DFT results

| Formula | Symmetry | System | Theory | Computed E_g [eV] | expt. |
|---|---|---|---|---|---|
| ZrTiSi4 | F222 | +1.6% uniaxial strain along [010] | DFT-PBEsol | 0.00 | - |
| ordered InP0.5As0.5 | P-4m2 | sheared by +3% between the [110] and [001] axes | DFT-PBE | 0.00 | - |
| CdAs2 | I4122 | under biaxial strain of +2% in the (001) plane | GLLB-SC | 0.32 | unstrained CdAs2 (I4122): band gap = 1.0 eV (298 K) |
| B1 MgO | - | - | DFT-r2SCAN | 5.73 | band gap = 7.77 eV |
| LiCl | P63mc | - | DFT-PBEsol | 5.83 | LiCl (NaCl structure, Fm-3m): band gap = 9.4 eV |
| TaPt4S10 | C2/m | under biaxial strain of -1% in the (100) plane | vdW-DF-cx | 0.00 | - |
| ordered Ba0.5Sr0.5O | R-3m | under biaxial strain of -4.5% in the (0001) plane | HSEsol | 3.75 | - |
| Ca3Mn2O7 | Cmc21 | ε = +3% along [001], all other strain components zero | DFT-PBEsol | 0.51 | unstrained Ca3Mn2O7 (Cmc21): band gap = 1.29 eV (polycrystal, 295 K, diffuse reflectance) |